crystal  symmetry  system  method  remark  result  experimental value
Pb2SSe  R-3m  +1% biaxial strain in the (0001) plane  PBE  without LO-TO splitting  top optical phonon 181 cm⁻¹  -
trigonal TaMoS3Se  P3m1  +3% biaxial strain in the (0001) plane  PW91  -  density of states within about 0.2 eV of the Fermi level 0.433 states/eV per atom  -
rhombohedral Mg2AsCl  R3m  +2.25% uniaxial strain along [0001], other dimensions held  PBE  -  energy relative to the unstrained cell 0.896 meV/atom; uniaxial stress, positive in tension 0.484 GPa  -
Ga3Al3NAs5  Pm  +1.2% uniaxial strain along [001]  PBEsol  -  volume 20.4 Å³ per atom  -
monoclinic CdZn2O3  Cm  +0.75% uniaxial strain along [100]  PBE+D3  -  volume 13.6 Å³ per atom  -
SnPtSe4  -  sheet, +1.5% biaxial strain in its plane  optB88-vdW  -  electron affinity 4.88 eV  -
B31 nickel monosilicide  -  -0.5% uniaxial strain along [010]  PBE  -  density of states within about 0.2 eV of the Fermi level 0.249 states/eV per atom  -
CrVO4-type ferric phosphate  -  spins ferromagnetic  PBEsol  -  volume 10.8 Å³ per atom  FePO4 (P3121): volume 13.62 Å³/atom (173 K, diffraction)